{"compound": "TaAuLiCl6", "space_group": "R3", "system": "at 1 GPa", "method": "rev-vdW-DF2", "mean density of states in a window of roughly ±0.2 eV centred on EF [states/eV per atom]": 0.632}
{"compound": "Al2SSe2", "space_group": "P3m1", "system": "at 3 GPa", "method": "GW (G0W0 from PBE)", "computed direct gap Eg,dir [eV]": 2.123}
{"compound": "dipotassium sodium hexafluoroaluminate (K2NaAlF6)", "space_group": "Fm-3m", "system": "-2% biaxial strain in the (111) plane", "experimental value": "unstrained K2NaAlF6 (Fm-3m): volume = 13.36 Å³/atom (diffraction)", "method": "PBE", "volume per atom [Å³/atom]": 13.8}
{"compound": "MnNbN", "space_group": "I4_1md", "system": "-1% biaxial strain in the (001) plane", "method": "PBEsol", "volume per atom [Å³/atom]": 11.3}
{"compound": "europium telluride (EuTe)", "space_group": "Fm-3m", "experimental value": "EuTe (Fm-3m): highest zone-centre phonon = 109.5 cm⁻¹ (film, 5 K, far-infrared transmission)", "method": "MACE-MPA-0 (machine-learned potential)", "remark": "without LO-TO splitting", "highest-frequency Γ mode without LO–TO splitting [cm-1]": 108}
{"compound": "TaZrC2", "space_group": "P4/mmm", "method": "PET-OMAD-S (machine-learned potential)", "C44 [GPa]": 125.8, "isotropic Poisson ratio (VRH)": 0.244, "longitudinal sound speed in the polycrystalline material [km/s]": 6.737, "S-wave velocity of the polycrystalline material [km/s]": 3.921, "Debye temperature from elastic constants [K]": 570.4}
{"compound": "rock-salt yttrium phosphide", "experimental value": "volume = 22.57 Å³/atom (diffraction)", "method": "MACE-MPA-0 (machine-learned potential)", "volume per atom [Å³/atom]": 22.8}
{"compound": "SiGeO4", "space_group": "Cmmm", "method": "PBE", "remark": "doubtful", "isotropic Poisson ratio (VRH)": 0.228, "longitudinal sound speed in the polycrystalline material [km/s]": 9.319}
{"compound": "Nb2W2Si3Ge", "space_group": "Pmm2", "method": "PBEsol", "enthalpy of formation [eV/atom]": -0.23}
{"compound": "Mn3CdTe4", "space_group": "P-3m1", "method": "PBE", "remark": "not the ground state", "unit cell dimension a [angstrom]": 4.231, "c-axis length [angstrom]": 12.64, "mass per unit volume [g/cm³]": 6.673, "mean nearest-neighbor separation [angstrom]": 2.883}
{"compound": "rhombohedral BiAlO3", "space_group": "R3c", "system": "started as R3c", "method": "HSE06@PBE", "computed direct gap Eg,dir [eV]": 4.048}
{"compound": "HfTi2Sr3O9", "space_group": "P4/mmm", "system": "+2.25% biaxial strain in the (001) plane, other dimensions held", "method": "PBE", "remark": "doubtful", "hole effective mass (harmonic mean over directions) [m_e]": 1.356, "energy relative to the unstrained structure [meV/atom]": 14.83}
{"compound": "Ga4K4SSe7", "space_group": "P3m1", "system": "at 2 GPa", "method": "PBEsol", "mean density of states in a window of roughly ±0.4 eV centred on EF [states/eV per atom]": 0.823}
{"compound": "γ-CuTi", "space_group": "P4/nmm", "system": "+1.5% biaxial strain in the (110) plane", "method": "LAK", "mean density of states in a window of roughly ±0.2 eV centred on EF [states/eV per atom]": 0.549, "mean Fermi speed [10⁵ m/s]": 3.919}
{"compound": "B2 GaCo", "system": "-0.8% uniaxial strain along [111]", "method": "PBEsol", "mean density of states in a window of roughly ±0.2 eV centred on EF [states/eV per atom]": 0.610, "mean Fermi speed [10⁵ m/s]": 2.589, "energy relative to the unstrained structure [meV/atom]": 0.707, "longitudinal stress in uniaxial tension (+) or compression (−) [GPa]": -2.494}
{"compound": "Zr2SrBaO6", "space_group": "P4/mmm", "system": "-4.5% biaxial strain in the (001) plane", "method": "LDA", "ε⊥ (normal to the (001) plane) [%]": 2.415}
{"compound": "Sn2SO", "system": "free-standing 2D crystal, -1% biaxial strain in its plane", "method": "RPBE", "remark": "doubtful", "CBM depth below vacuum [eV]": 3.43}
{"compound": "Zn3SnO4", "space_group": "Cm", "method": "PBE", "CBM effective mass [m_e]": 0.62}
{"compound": "LaSrAgTeO6", "space_group": "F-43m", "method": "PBE", "enthalpy of formation [eV/atom]": -1.73}
{"compound": "Sn2GeSiO8", "space_group": "I-4", "method": "PBE", "mass per unit volume [g/cm³]": 6.184, "mean nearest-neighbor separation [angstrom]": 1.791, "unit cell dimension a [angstrom]": 4.775, "c-axis length [angstrom]": 10.98, "average of the 8 shortest interatomic distances from the Sn site [angstrom]": 2.234}
{"compound": "tetragonal SrC2", "space_group": "I4/mmm", "system": "+3% uniaxial strain along [110]", "method": "HSE06@PBE", "computed direct gap Eg,dir [eV]": 3.749}
{"compound": "columbite-type tin dioxide", "experimental value": "SnO2 (P42/mnm): volume = 11.91 Å³/atom (diffraction)", "method": "PBE", "volume per atom [Å³/atom]": 12.7}
{"compound": "Hf2Zr3S10", "system": "sheet", "method": "HSE06@PBE", "computed direct gap Eg,dir [eV]": 2.250}
{"compound": "Cd2SeTe", "space_group": "P3m1", "system": "+0.75% biaxial strain in the (0001) plane", "method": "PBE", "energy relative to the unstrained structure [meV/atom]": 0.689, "average of the two in-plane principal stresses (tension taken as positive) [GPa]": 0.521}